Formula	Symmetry	observed	Theory	Result
CuPtTe4	P2/m	-	r2SCAN+rVV10	minimum copper–tellurium bond distance d_min 2.65 Å; minimum platinum–tellurium bond distance d_min 2.68 Å
KMn2VCl8	C2/m	-	hybrid DFT (HSE06)	max abs(m) in Mn atomic spheres 4.40 Bohr magnetons; max abs(m) in V atomic spheres 1.74 Bohr magnetons
Y2Ir5Zn5	Pmmm	-	DFT (r2SCAN)	interband ε2 at 0.5 eV 64; interband ε2 at 0.75 eV 52; interband ε2 at 1 eV 40; interband ε2 at 1.25 eV 33; interband ε2 at 1.5 eV 28; interband ε2 at 2 eV 18
Rh₂VCa	P4/mmm	-	DFT (r2SCAN)	minimum vanadium–rhodium bond distance d_min 2.56 Å; nearest-neighbour Ca–Ca distance 3.03 Å
NiMn2O4	Fdd2	-	r2SCAN+U shifted to the HSE06 gap	long-wavelength index of refraction 2.17; ε∞ 4.72; refractive index n (λ = 589 nm) 2.27; zero-frequency electronic birefringence Δn(0) 0.272; optical anisotropy Δn (589 nm) 0.286; Abbe value 14
Co₂Y₅B₆	R3̄m	-	DFT (r2SCAN)	magnitude of e²qQ/h at the B site 0.486 MHz; highest ν_NQR(B) 0.245 MHz
Au₃K₂FrSb₂	R3̄m	-	r2SCAN+rVV10	zz component of the Fr electric-field-gradient tensor in its principal axis system -8.90 ×10²¹ V/m²; asymmetry parameter of the electric field gradient at Fr 0.00; zz component of the K electric-field-gradient tensor in its principal axis system 1.37 ×10²¹ V/m²; asymmetry parameter of the electric field gradient at K 0.00; magnitude of e²qQ/h at the K site 2.00 MHz; highest ν_NQR(K) 1.00 MHz
CoFeMnSi	F4̄3m	saturation moment per atom = 0.925 μB (quaternary Heusler, Y-type (LiMgPdSn))	r2SCAN with spin–orbit coupling	spin magnetization 1.08 T
C₃H₅N	Pnma	-	hybrid DFT (HSE06)	calculated direct gap Eg^dir 7.66 eV; calculated electronic band gap Eg with SOC included 7.66 eV
GaCaSr	Pnma	-	DFT (r2SCAN)	ρλ along the worst axis 66.4 ×10⁻¹⁶ Ω m²; current spin polarisation P -78 %
Be₂MgS₃	Cc	-	DFT (r2SCAN)	shear modulus of elasticity 43.0 GPa; modulus of elasticity 110 GPa; Poisson's ratio ν 0.28; calculated density 2.27 g/cm^3; modulus of hydrostatic compression 81.4 GPa; universal anisotropy index A^U 0.60
C₁₄H₂₂Cl₄N₂NiO₁₀	P1̄	-	r2SCAN+rVV10	magnitude of e²qQ/h at the Ni site 12.3 MHz; highest ν_NQR(Ni) 6.53 MHz
Cs₂HPO₄·2H₂O	P2₁/c	-	r2SCAN shifted to the HSE06 gap	refractive index n for 589 nm light polarised at 21° to the c axis 1.56; real part of the refractive index for E ∥ b at 589 nm 1.57; index of refraction at 589 nm along a principal axis tilted 49° from a 1.57
Sn₃GeBr₈	R3̄m	-	r2SCAN+rVV10	Br 4p electron count per atom (filled states) 5.3; occupied Br 4p band center relative to the valence band maximum -2.41 eV
Co2B	I4/mcm	-	DFT (r2SCAN)	Co 3d electron count per atom (filled states) 7.8; Co 3d-band center vs. EF (occupied states) -2.80 eV; B 2p electron count per atom (filled states) 2.7; B 2p-band center vs. EF (occupied states) -5.41 eV
Ga₂Ni₉As	P4/mmm	-	DFT (r2SCAN)	DOS at the Fermi level 0.48 per eV per atom
AlCu₄Sc	F4̄3m	-	DFT (r2SCAN)	average QTAIM charge of Sc 1.57 e; average QTAIM charge of Cu -0.52 e; average QTAIM charge of Al 0.51 e
FeFrCl₃	C2/c	-	hybrid DFT (HSE06)	max abs(m) in Fe atomic spheres 3.60 Bohr magnetons
Sc₂Se₃	P3̄1c	-	DFT (r2SCAN)	K0 54 GPa
α-InI₃O₉	-	-	hybrid DFT (HSE06)	calculated bandgap energy 5.03 eV
MnAgO₃	Im3̄	-	r2SCAN+U	elastic stiffness constant C11 287 GPa; elastic stiffness constant C12 144 GPa; elastic stiffness constant C44 87.1 GPa
CaFe₂P₄O₁₄	P1̄	-	r2SCAN+U	average QTAIM charge of Ca 1.71 e; average QTAIM charge of Fe 2.07 e; average QTAIM charge of P 3.89 e; average QTAIM charge of O -1.53 e
YDy₂K₃O₆	C2/m	-	DFT (r2SCAN)	O 2p electron count per atom (filled states) 5.0; occupied O 2p band center relative to the valence band maximum -1.06 eV
Ga₂Ru₃Mn	Cmmm	-	DFT (r2SCAN)	average QTAIM charge of Mn 0.76 e; average QTAIM charge of Ru -0.58 e; average QTAIM charge of Ga 0.49 e